crystal & space group & case & functional & remark & result & expt. \\
\hline
lead disulfide & I4/mcm & (100) in-plane biaxial strain of -0.5% & SCAN & - & volume 23 Å³ per atom & - \\
Cd$_5$SSe$_4$ & I$\bar{4}$m2 & - & WC & - & volume 28 Å³ per atom & - \\
Mn$_2$GaAl$_2$Ge & P4mm & - & DFT-PBE & - & volume 15 Å³ per atom & - \\
Li$_2$AuSn & F$\bar{4}$3m & (111) in-plane biaxial strain of -2.4% & DFT-PBEsol & - & volume 16 Å³ per atom & unstrained Li2AuSn (F-43m): volume = 16.68 Å³/atom (diffraction) \\
Ga$_3$P$_2$As & P3m1 & - & DFT-PBEsol & doubtful & static dielectric constant 14 & - \\
HfZr$_3$O$_8$ & P$\bar{4}$2m & (110) in-plane biaxial strain of -3% & DFT-PBEsol & - & strain normal to the (110) plane 3.643 % & - \\
zinc germanium dinitride & R3m & (0001) in-plane biaxial strain of -1.6% & PBEsol0 & - & theoretical band gap 1.3 eV & unstrained ZnGeN2 (orthorhombic, Pna21): band gap = 3.3 eV \\
GaAl$_2$As$_2$Sb & P3m1 & - & DFT-r2SCAN & - & elastic constant C33 136.8 GPa; elastic constant C44 35.02 GPa; Poisson's ratio (Hill average) 0.247; Vickers hardness (empirical estimate) 5.976 GPa; longitudinal speed of sound in a polycrystal 5.189 km/s; transverse speed of sound in a polycrystal 3.008 km/s & - \\
1T-hafnium(IV) sulfide & P$\bar{3}$m1 & +1.12% [1$\bar{1}$00]/[11$\bar{2}$0] shear strain & optB88-vdW & - & energy relative to the unstrained cell 0.513 meV/atom; shear stress 0.657 GPa & - \\
indium monoantimonide & C2/m & - & DFT-PBEsol & - & density of states within about 0.2 eV of the Fermi level 0.513 states/eV per atom; mean Fermi velocity 11.54 10⁵ m/s & - \\
Lu$_4$PdCd & F$\bar{4}$3m & with the lattice vectors of Lu$_4$NiCd & DFT-PBEsol & - & mean distance to the nearest neighbour 2.874 Å; mean distance from the Pd site to its 6 nearest neighbours 2.744 Å & - \\
PbSiGe2 & P3m1 & - & PET-OMAD-S (machine-learned potential) & - & volume 26 Å³ per atom & - \\
Ca$_3$Cu$_2$O$_4$Cl$_2$ & I4/mmm & +2.4% axial strain in the [001] direction & PET-OMat-S (machine-learned potential) & - & energy relative to the unstrained cell 0.765 meV/atom; uniaxial stress, positive in tension 0.658 GPa & - \\
Hf$_4$MoN$_5$ & R$\bar{3}$m & - & DFT-PBE & - & density of states within about 0.2 eV of the Fermi level 0.394 states/eV per atom & - \\
Ta & Im-3m & - & DFT-PBEsol & - & elastic constant C44 77.44 GPa; Poisson's ratio (Hill average) 0.350; longitudinal speed of sound in a polycrystal 4.210 km/s; transverse speed of sound in a polycrystal 2.022 km/s; elastic Debye temperature 260.0 K & C44 = 82 GPa (bcc), Poisson's ratio = 0.342 (fiber), longitudinal speed of sound = 4100 m/s (bcc), transverse speed of sound = 2040 m/s, or 2.04 km/s (polycrystal), Debye temperature = 240 K (calorimetric, limit at 0 K) \\
BaIn$_4$Si$_3$ & P4/mmm & - & SCAN & doubtful: it includes the strain energy of another functional's geometry & formation energy 0.0 eV per atom & - \\
hexagonal Mg$_2$Ni & - & - & revPBE & - & theoretical band gap 0.0 eV & - \\
ScLuO3 & P3m1 & - & DFT-PBE & - & electron effective mass 1.02 electron masses & - \\
Zr3Ti5Si8 & Pmm2 & at 4 GPa & DFT-PBE & - & lattice constant a 3.693 Å; lattice constant b 7.532 Å; lattice constant c 8.987 Å; density 4.900 g/cm³; mean distance to the nearest neighbour 2.638 Å; shortest distance from Si to its first shell of neighbours 2.586 Å & - \\
dicalcium stannate & Pbam & -1.5% axial strain in the [001] direction & DFT-PBE & - & lattice constant a 5.798 Å; lattice constant b 9.895 Å; lattice constant c 3.253 Å; density 4.677 g/cm³; mean distance to the nearest neighbour 2.176 Å; shortest distance from Sn to its first shell of neighbours 2.062 Å & Ca2SnO4 (Pbam): a = 5.754, b = 9.702, c = 3.266 Å (diffraction, on the paper's own axes) \\
BaSrZr$_2$O$_6$ & P4/mmm & - & LAK & - & theoretical smallest direct gap 4.266 eV & - \\
calcium selenate & Cmcm & - & MACE-MPA-0 (machine-learned potential) & - & bulk modulus 57 GPa & - \\
AlGa & P4/mmm & at 8 GPa & DFT (LDA) & - & lowest optical phonon at the zone centre (negative if imaginary) 146.7 cm⁻¹ & - \\
zirconium(IV) telluride & - & nanosheet, ε = +1% along the shortest lattice translation, zero transverse strain & MS2 & - & density of states within about 0.2 eV of the Fermi level 0.260 states/eV per atom & - \\